With TASK, we obtain for PbWO4 in I41/a (on the lattice of CaWO4) a calculated energy gap of 2.90 eV. Measurements on unstrained PbWO4 (scheelite, I41/a) find a band gap of 3.9 eV.
Calculations on C20H14F4O4 in P-1 (under 1 GPa) with HSE06+D3(BJ) yield an atomic volume of 9.4 Å³ per atom. As measured, C20H14F4O4 (P-1) at ambient pressure has a volume of 10.56 Å³/atom (203 K, diffraction).
With r2SCAN+D3(BJ), we obtain for C8H26Al2N4 in P-1 (at 3 GPa) an atomic volume of 6.9 Å³ per atom.
Calculations on C6H12O6Re2S2 in P-1 with DFT-HSE06 (remark: doubtful) yield an electron effective mass m* of 4.82 mₑ.
Calculations on Sn3Si3C4Ge2 in P3m1 (under 1 GPa) with CHGNet 0.3.0 (machine-learned potential) yield an atomic volume of 16.2 Å³ per atom.
With vdW-DF3-opt1, we obtain for Mo2NbTe6 in P-6m2 an atomic volume of 26.6 Å³ per atom.
Calculations on Mg5Sc3 in Cmmm with PET-OMAD-S (machine-learned potential) yield a bulk modulus K of 44 GPa.
Calculations on anatase titania in I41/amd with MS0 yield an E_onset (α = 10 μm⁻¹) of 3.505 eV, a reflectance at 589 nm of 19.51 %, a refractive index at 589 nm of 2.583, an extinction coefficient k at 589 nm of 0.000, a refractive index at 193 nm of 1.944 and an extinction coefficient k at 193 nm of 1.051. Experimentally, TiO2 (I41/amd) has a refractive index of 2.55 (anatase, visible).
Calculations on TaNb11 in Immm (+1% biaxial strain in the (010) plane) with GFN1-xTB (tight binding) yield an atomic volume of 19.0 Å³ per atom.
With DFT-PBEsol, we obtain for Al7P6Sb in Cm (under 2 GPa) (remark: doubtful) an electron effective mass m* of 0.31 mₑ.
With DFT-r2SCAN, we obtain for V2Li2Se3S in P3m1 (remark: doubtful: the gap is so narrow that the bands may be inverted) a hole eff. mass (directional harmonic avg.) of 1.202 mₑ.
Calculations on Nb4O5 in P42/nmc (biaxially strained by -2.4% in the (110) plane) with PET-OMat-S (machine-learned potential) yield an atomic volume of 12.0 Å³ per atom. Measurements on unstrained Nb4O5 (P42/nmc) find a volume of 11.83 Å³/atom (diffraction).
Calculations on PbIn2Cl2Br2 in C2/m (biaxially strained by +1.2% in the (001) plane) with r2SCAN+rVV10 yield an electron effective mass m* of 0.57 mₑ.
Calculations on TlLiKAs in R3m with DFT-PBEsol yield a hole eff. mass (directional harmonic avg.) of 0.471 mₑ, a Hill-averaged shear modulus GH of 11.64 GPa, a Young's modulus E in the Hill approximation of 29.47 GPa, a C11 of 46.33 GPa and a C12 of 16.18 GPa.
Calculations on Al4Pt2CoTa in P4/mmm with DFT-r2SCAN yield a net magnetization of 0.15 μB per atom.
With DFT-PBEsol, we obtain for PtMnFe2 in Fm-3m a net magnetization of 2.10 μB per atom.
Calculations on elemental silicon-III (uniaxial [001] strain of +3.6%) with DFT (LDA) yield an atomic volume of 18.1 Å³ per atom. In the lab, unstrained Si (Ia-3) shows a volume of 18.26 Å³/atom (diffraction).
Calculations on Ir3Al3Ti2 in R-3m with DFT-HSE06 yield a DOS near EF (about ±0.4 eV) of 0.277 states/eV per atom, a Hill-averaged shear modulus GH of 121.0 GPa, a Young's modulus E in the Hill approximation of 300.6 GPa, a C11 of 385.6 GPa, a C12 of 99.76 GPa and a C13 of 96.10 GPa.
Calculations on Eu2CN2O2 in P-3m1 with PBEsol+SOC yield a net magnetization of 1.70 μB per atom.
Calculations on t-zirconium oxide ([100], [001] shear strain component = +1.5%) with vdW-DF yield a calculated energy gap of 3.93 eV. Experiment gives unstrained ZrO2 (tetragonal, P42/nmc) a band gap of 5.8 eV.
With DFT-r2SCAN, we obtain for chalcopyrite zinc silicon diphosphide in I-42d (+1.6% (001) biaxial strain, out-of-plane dimension fixed) a calculated energy gap of 1.52 eV. In the lab, unstrained ZnSiP2 (chalcopyrite, I-42d) shows a band gap of 2.07 eV (pseudodirect).
With DFT-r2SCAN, we obtain for TaMn2Ga in Fm-3m a net magnetization of 1.25 μB per atom.
Calculations on CdMg2Se2Te in Cmc21 with DFT-r2SCAN yield an electron effective mass m* of 0.19 mₑ.
With DFT-r2SCAN, we obtain for potassium hexafluorotechnetate(IV) in P-3m1 an atomic volume of 14.5 Å³ per atom. In the lab, it shows a volume of 14.91 Å³/atom (213 K, diffraction).
Calculations on Ga2In3P4As in I-4m2 with MVS yield an electron effective mass m* of 0.16 mₑ.
With PET-OMAD-S (machine-learned potential), we obtain for scheelite-type barium tungsten oxide (initialized in the C2/c phase) (remark: doubtful: a label or description may not fit the structure that was computed) a C44 of 26.19 GPa and a total energy with respect to the I41/a structure of 0.000 meV per atom.
With r2SCAN+SOC, we obtain for In5AuSc in P4/mmm (remark: doubtful: it includes the strain energy of another functional's geometry) a ΔEf of -0.29 eV atom⁻¹.
With SevenNet-0 (machine-learned potential), we obtain for Ba3SnO4 in Pmm2 (remark: doubtful: it relaxed to a cell whose proportions differ from the given one's by over 8%) a ΔEf of -2.23 eV atom⁻¹.
Calculations on IrIn2BiO8 in Cmmm with vdW-DF2 yield a DOS near EF (about ±0.4 eV) of 0.261 states/eV per atom, a spin polarization P close to the Fermi level of 15.99 % and a largest single-site spin moment (m_max) of 0.813 μB.
Calculations on C7H5IO2 in P21 (under 3 GPa) with r2SCAN+D3(BJ) (remark: without LO-TO splitting) yield a highest phonon wavenumber at q = 0 (without LO–TO splitting) of 3237 cm-1.
With r2SCAN+rVV10, we obtain for ordered CdS0.25Se0.75 in P3m1 a C33 of 85.99 GPa, a C44 of 12.27 GPa, a VRH Poisson's ratio of 0.381, an aggregate compressional wave velocity VP of 3.722 km/s, a shear sound speed (polycrystalline) of 1.630 km/s and a Debye temperature from elastic constants of 181.1 K.
Calculations on BaPt2Si in P63/mmc with MACE-MPA-0 (machine-learned potential) yield an atomic volume of 22.9 Å³ per atom.